DFT results

trigonal In$_{2}$GaP$_{3}$ [#156] by PET-OMat-S (machine-learned potential) → volume 24.6 Å³/atom
orthorhombic Sr$_{2}$RhO$_{2}$S$_{2}$ [#44], under uniaxial strain of +0.75% in the [001] direction by PBE → volume 18.8 Å³/atom
rhombohedral Y$_{2}$Ni$_{3}$PCl [#160], under uniaxial strain of -2% in the [0001] direction by PBE → volume 17.5 Å³/atom
monoclinic NbMo$_{3}$N$_{4}$ [#10], under uniaxial strain of -1% in the [001] direction by PBEsol → volume 9.9 Å³/atom
monoclinic ZrO2 [P21/c], -1% uniaxial strain along [001] by LDA → volume 11.3 Å³/atom; vs experiment: unstrained ZrO2 (P21/c): volume 11.88 Å³/atom (diffraction)
rhombohedral Hf$_{2}$Si$_{3}$C$_{5}$ [#160] by MACE-MPA-0 (machine-learned potential) → volume 13.2 Å³/atom
monoclinic SnSi$_{3}$Ge$_{4}$ [#8], +0.75% (100) biaxial strain by PET-OMat-S (machine-learned potential) → volume 24.1 Å³/atom
hexagonal TiReSi [#189], under uniaxial strain of +3% in the [0001] direction by SevenNet-l3i5 (machine-learned potential) → volume 14.6 Å³/atom
Ag3Cu4Al5 [Cmm2], at 10 GPa by PET-OMat-S (machine-learned potential) → volume 14.2 Å³/atom
In2TeS [Ima2], -1% uniaxial strain along [100] by r²SCAN → volume 29.7 Å³/atom
monoclinic TaNbSe$_{3}$ [#11], under uniaxial strain of -1.5% in the [010] direction by PBE → volume 20.3 Å³/atom
monoclinic Ga$_{3}$AlB$_{2}$N$_{6}$ [#8], pressurized to 10 GPa by MACE-MPA-0 (machine-learned potential) → volume 9.0 Å³/atom
orthorhombic WSnS$_{4}$ [#51], under uniaxial strain of +1% in the [010] direction by r2SCAN+rVV10 (remark: doubtful: it relaxed to a cell whose proportions differ from the given one's by over 8%) → volume 21.4 Å³/atom
orthorhombic Al$_{3}$B$_{5}$As$_{8}$ [#25] by rev-vdW-DF2 → volume 21.1 Å³/atom
trigonal W₃ReS₄Se₄ [No. 156], +1% biaxial strain in the (0001) plane by PBE+D3(BJ) → volume 18.7 Å³/atom
tetragonal InAlSb$_{2}$ [#115] by PET-OMAD-S+D3(BJ) (machine-learned potential) → volume 30.6 Å³/atom
monoclinic Sn$_{2}$S$_{3}$Se [#8], -0.75% (100) biaxial strain by MACE-MPA-0+D3(BJ) (machine-learned potential) → volume 22.8 Å³/atom
trigonal SnGe$_{3}$Si$_{8}$ [#156], under uniaxial strain of +2% in the [0001] direction by GFN1-xTB (tight binding) → volume 23.5 Å³/atom
C11b Cr$_{2}$Al, under uniaxial strain of +2% in the [110] direction by PBE → volume 12.7 Å³/atom
rhombohedral Sc$_{2}$GeTe$_{4}$ [#160] by LDA → volume 27.2 Å³/atom
tetragonal MnFeCo$_{2}$ [#99], under uniaxial strain of -0.5% in the [100] direction by PBEsol (remark: doubtful) → volume 10.2 Å³/atom
Ga2TeSe [P3m1], -0.8% uniaxial strain along [11-20] by MACE-MPA-0+D3(BJ) (machine-learned potential) → volume 26.8 Å³/atom
diamond (C), +2% (001) biaxial strain by r²SCAN → volume 5.9 Å³/atom; vs experiment: unstrained C (Fd-3m): volume 5.67 Å³/atom (323 K, diffraction)
tetragonal MoSi$_{2}$, under uniaxial strain of +1.6% in the [110] direction by PBE → volume 13.7 Å³/atom; vs experiment: unstrained MoSi2 (I4/mmm): volume 13.42 Å³/atom (diffraction)